DFT results

[MACE-MPA-0 (machine-learned potential)] Be2GePbP4 (I-4, tetragonal) (remark: without LO-TO splitting): maximum zone-center phonon frequency (no LO-TO splitting) = 584 cm^-1
[GFN1-xTB (tight binding)] titanium nitride Ti6N (P-31m, trigonal), (0001) plane strained biaxially by +1.5% (remark: without LO-TO splitting): maximum zone-center phonon frequency (no LO-TO splitting) = 323 cm^-1
[r2SCAN] silver phosphide AgP2 (P21/c, monoclinic), (100) plane strained biaxially by +1% (remark: without LO-TO splitting): maximum zone-center phonon frequency (no LO-TO splitting) = 468 cm^-1
[MACE-MPA-0+D3(BJ) (machine-learned potential)] Tl2Ga2S3Te (P3m1, trigonal), under 2 GPa (remark: without LO-TO splitting): maximum zone-center phonon frequency (no LO-TO splitting) = 284 cm^-1
[MACE-MPA-0 (machine-learned potential)] tin mercury magnesium telluride SnHg2MgTe4 (I-4, tetragonal) (remark: without LO-TO splitting): maximum zone-center phonon frequency (no LO-TO splitting) = 205 cm^-1
[PET-MAD-S 1.6 (machine-learned potential)] TiMo5IrAg (Pmm2) (remark: without LO-TO splitting): maximum zone-center phonon frequency (no LO-TO splitting) = 294 cm^-1
[PET-OMat-S (machine-learned potential)] LiCa2NS (P4/mmm, tetragonal) (remark: without LO-TO splitting): maximum zone-center phonon frequency (no LO-TO splitting) = 655 cm^-1
[SevenNet-0 (machine-learned potential)] RhCuAg4 intermetallic (Pmmm, orthorhombic) (remark: without LO-TO splitting): maximum zone-center phonon frequency (no LO-TO splitting) = 180 cm^-1
[LDA] KCuCl2 (R-3m), +2% biaxial strain in the (0001) plane (remark: without LO-TO splitting): maximum zone-center phonon frequency (no LO-TO splitting) = 444 cm^-1
[HSE06] BaMoSbO6 (P312) (remark: without LO-TO splitting): maximum zone-center phonon frequency (no LO-TO splitting) = 713 cm^-1
[MEAM (force field)] L10 VPt, +2% (001) biaxial strain, out-of-plane dimension fixed (remark: without LO-TO splitting): maximum zone-center phonon frequency (no LO-TO splitting) = 598 cm^-1
[r2SCAN] indium mercury bismuth arsenide InHgBi2As2 (Pm, monoclinic), fixed CdHgBi2As2 cell (remark: doubtful: this method may have relaxed the cell to another structure than the given one; without LO-TO splitting): maximum zone-center phonon frequency (no LO-TO splitting) = 155 cm^-1
[HSE06] FePd (I41/amd), -0.5% biaxial strain in the (001) plane (remark: without LO-TO splitting): maximum zone-center phonon frequency (no LO-TO splitting) = 254 cm^-1
[EAM (force field)] MoPt2-type WPt2, under 12 GPa (remark: without LO-TO splitting): maximum zone-center phonon frequency (no LO-TO splitting) = 152 cm^-1
[r2SCAN] Rh2Cu3 intermetallic (I4/mmm, tetragonal) (remark: without LO-TO splitting): maximum zone-center phonon frequency (no LO-TO splitting) = 246 cm^-1
[PET-OMat-S (machine-learned potential)] In2BNAs2 (Cm, monoclinic) (remark: without LO-TO splitting): maximum zone-center phonon frequency (no LO-TO splitting) = 939 cm^-1
[LDA] potassium niobium oxide KNbO3 (P4mm, tetragonal), -1.5% [001] uniaxial strain (remark: doubtful; without LO-TO splitting): maximum zone-center phonon frequency (no LO-TO splitting) = 534 cm^-1; vs experiment: unstrained KNbO3 (orthorhombic perovskite, Amm2): highest zone-centre phonon = 601 cm⁻¹ (ceramic, Raman)
[HSE06] TiNbMoCu5 (P4/mmm) (remark: without LO-TO splitting): maximum zone-center phonon frequency (no LO-TO splitting) = 258 cm^-1
[r2SCAN] beryllium cadmium zinc telluride Be2CdZnTe4 (I-4, tetragonal) (remark: without LO-TO splitting): maximum zone-center phonon frequency (no LO-TO splitting) = 456 cm^-1
[r2SCAN] Hf3Cu2 intermetallic (I4/mmm, tetragonal), under 4 GPa (remark: without LO-TO splitting): maximum zone-center phonon frequency (no LO-TO splitting) = 191 cm^-1
[MACE-MPA-0+D3(BJ) (machine-learned potential)] CsLiCdS2 (I-4m2) (remark: without LO-TO splitting): maximum zone-center phonon frequency (no LO-TO splitting) = 342 cm^-1
[PBEsol] lanthanum cobalt nickel phosphide LaCoNiP2 (I-4m2, tetragonal), (001) plane strained biaxially by -1% (remark: without LO-TO splitting): maximum zone-center phonon frequency (no LO-TO splitting) = 357 cm^-1
[PBEsol] Mg3Zr2 intermetallic (R-3m, rhombohedral), (0001) plane strained biaxially by +2% (remark: without LO-TO splitting): maximum zone-center phonon frequency (no LO-TO splitting) = 244 cm^-1
[PET-MAD-S 1.6 (machine-learned potential)] MgTiCu4 intermetallic (F-43m, cubic), fixed MgHfCu4 cell (remark: without LO-TO splitting): maximum zone-center phonon frequency (no LO-TO splitting) = 312 cm^-1